We ran HSE06 on GaGe<sub>2</sub>Te (P-3m1, trigonal) and found that its calculated band gap E<sub>g</sub> is 0.84 eV.
When LiZn<sub>6</sub>AlO<sub>8</sub> (Pmn2<sub>1</sub>, orthorhombic) is calculated with r2SCAN+rVV10, the bulk modulus is 138 GPa.
When M-NdTaO<sub>4</sub> is calculated with r²SCAN, the volume is 13.3 A^3/atom. Measurements on NdTaO4 (C2/c) find a volume of 13.06 Å³/atom (diffraction).
We ran r²SCAN on a neutral Al vacancy in YAl3C3 (R3m) (Al-rich) and found that its ΔE<sub>f</sub> is 4.60 eV.
We ran r2SCAN+rVV10 on Mg (P2/m, monoclinic) and found that its magnetic moment is 0.00 μB/atom.
When MgTi<sub>3</sub>N(111) surface (Pm-3m, cubic) is calculated with r²SCAN, the surface energy σ is 2.16 J/m^2.
We ran r2SCAN's harmonic phonons on Cs<sub>2</sub>PtTe<sub>2</sub>S (P-1, triclinic) and found that its ΔE<sub>g</sub>(ZPR) at fixed lattice constants with r²SCAN phonons is -102 meV and its ΔE<sub>g</sub>(300 K) at fixed lattice parameters with r2SCAN phonons is -279 meV.
We ran HSEsol on BaSr(CN<sub>2</sub>)<sub>2</sub> (R-3m, rhombohedral) and found that its ΔE<sub>f</sub> is -0.87 eV per atom.